Compound, Space group, Method, Volume [Å³/atom], experiment
Ca2Lu3N4, C2/m, r2SCAN, 16, -
ErFeC, P42/mmc, r2SCAN, 15, -
La4Al3, I4/mmm, r2SCAN, 29, -
Re3CoOs, P21/m, r2SCAN, 14, -
Hg2ZnIn6P7S2, Imm2, r2SCAN+rVV10, 25, -
MgCd2P2, P-3m1, r2SCAN+rVV10, 20, -
GdMnCoCu3, Amm2, r2SCAN, 15, -
BaPt3Zn2, P6/mmm, r2SCAN, 19, -
CaCd3O4, Pm-3m, r2SCAN+rVV10, 13, -
TiNbMoSb2Te5, Cm, r2SCAN+rVV10, 23, -
rocksalt magnesium telluride, -, HSE06, 26, MgTe (P63mc): volume = 32.42 Å³/atom (diffraction)
MnPt3O8, P2/m, HSE06, 13, -
BiSn3Te2, P-3m1, r2SCAN+rVV10, 33, -
Li3PbSb3Te7, R3, r2SCAN, 30, -
Co3Ga3O8, R-3m, r2SCAN, 10, -
Cu2ZnSnSe4, I-42m, HSE06, 23, volume = 22.93 Å³/atom (diffraction)
Ge9O3N10, P21/m, r2SCAN, 14, -
Mg3SiN, Pm-3m, PBEsol, 15, -
BiAuO2, Pnma, r2SCAN, 17, -
TbPd2As2, I4/mmm, r2SCAN, 18, -
Ba3Hf3Si2O13, P-62m, r2SCAN, 14, -
Ta4CoGe, Cmme, r2SCAN, 16, -
Nb3TeBr4Cl3, P3m1, r2SCAN+rVV10, 26, -
stannite copper cadmium germanium selenide, I-42m, r2SCAN, 23, -